Simulation summary

When a neutral vacancy on the As sublattice in Ga3PAsSb in P3m1, No. 156 (supercell size: 24 atoms, reference: pure elements) is calculated with PET-OMAD-S (machine-learned potential), the defect formation energy is 2.58 eV. When Hf2SSe3 in Pm is calculated with r2SCAN+D3(BJ), the computed direct gap Eg,dir is 1.075 eV. Measurements on Hf2SSe3 (alloy, P-3m1) find a band gap of 1.35 eV (300 K, optical absorption edge). We ran r2SCAN meta-GGA on Pt substituting for Ni (8-fold site) in CaCu5-type LaNi5 in P6/mmm (1 in 30) and found that its DOS near EF (about ±0.4 eV) is 0.805 states/eV per atom, its spin polarization near EF is -51.56 %, its total spin moment ms of the cell is 10.7 μ_B and its maximum local spin moment is 0.516 μ_B. When the (010) face of FeCoNi in Imm2, No. 44 (d_slab = 8.8 Å) is calculated with DFT (PBEsol), the mean NN distance is 2.431 Å, the separation of the film's two opposite outermost atomic planes is 6.993 Å and the minimum nearest-neighbour distance is 2.416 Å.